Bi2PdO4 in P4/ncc, gap: HSE06, wavelength: 193, period: 100, width: 30, height: 150 by Meep, on PBEsol with the gap of HSE06 → wire grid polarizer contrast ratio at 193 nm 32.6 dB, wire-grid polarizer transmittance at 193 nm 23 %
Sm₅Ir₃ intermetallic in P4/ncc, (201) surface by r²SCAN → specific surface energy 1.16 J m⁻²
cesium nickel molybdenum oxide (Cs₂Ni₂Mo₃O₁₂) in P2₁3, temperature: 300 by Boltzmann equation in r2SCAN+U → mode-averaged phonon linewidth normalized by frequency at 300 K in r2SCAN with a Hubbard U correction 5.1 %, proportion of κ_lat carried by intermode tunnelling at 300 K calculated with r2SCAN+U 58 %
lithium palladium oxide (Li₂PdO₂) in Immm by GGA-PBEsol → volume per atom 10.2 A^3/atom [measured: volume 10.41 Å³/atom (diffraction)]
AuGe₄P₃ in P-43m by r2SCAN+rVV10 → volume per atom 22.2 A^3/atom
BaSiO₃ in P6₃/mmc by HSE → calculated smallest direct band-gap energy E_g,dir 6.98 eV
CaNb2O4 in Pbcm by HSE → net magnetization 0.00 Bohr magnetons per atom
barium strontium hafnium nitride (BaSr₂Hf₆N₉) in P-31m, wavelength: 633, thickness: 10 by GGA-PBEsol → smallest principal value of ħω_p 4.50 eV, ω_p,mid/ω_p,max (principal values) 1, energy width ΔE of the transparent range above the lowest plasmon resonance 0.00 eV, spectral reflectance at 633 nm 7 %, −Re(ε)/Im(ε) at a wavelength of 633 nm 0.00, lightness index L* 45
Zr5Al3C in P63/mcm, (20-21) surface by r²SCAN → specific surface energy 1.96 J m⁻²
SnCu₄As₄P₆ in R3m by r²SCAN → G-modulus 45 GPa, Young's modulus 109 GPa
β-Bi₂O₃ by DD-RSH-CAM with spin-orbit coupling → calculated energy band gap 2.92 eV [measured: band gap 2.58 eV (β, tetragonal)]
ReMoS₃Cl(01-1) surface in P-1 by r2SCAN+rVV10 → specific surface energy 0.57 J m⁻²
tungsten technetium germanide (W₂Tc₅Ge₂) in I4/mmm by GGA-PBEsol → net magnetization 0.00 Bohr magnetons per atom
bismuth antimonide (Bi₂Sb) in Imma by r2SCAN+rVV10 → formation energy per atom 0.01 eV per atom
lanthanum copper zinc phosphide (LaCuZnP₂) in P3m1, temperature: 900, bands: hse06, carriers: electrons, doping: 19 by AMSET without the carriers' screening of phonons (r2SCAN's bands fitted to HSE06's, with spin-orbit coupling) → AMSET electron drift mobility at T = 900 K 43 cm²/(V s), electron mobility μ_e at 900 K along the second-highest-mobility axis (AMSET) 39 cm²/(V s), relative contribution of polar optical phonons to electron scattering in the pure crystal at 900 K 85 %, inverse electron lifetime due to polar phonons in the impurity-free crystal at 900 K 86.8 per ps, μ_n from AMSET at 900 K and 10¹⁹ electrons/cm³ 41 cm²/(V s), electron conductivity σ_n at 900 K (10¹⁹ electrons/cm³, AMSET) 84 S/cm
LiGe₃N₄ in Imm2 by r2SCAN+rVV10 → G-modulus 72 GPa, Young's modulus 179 GPa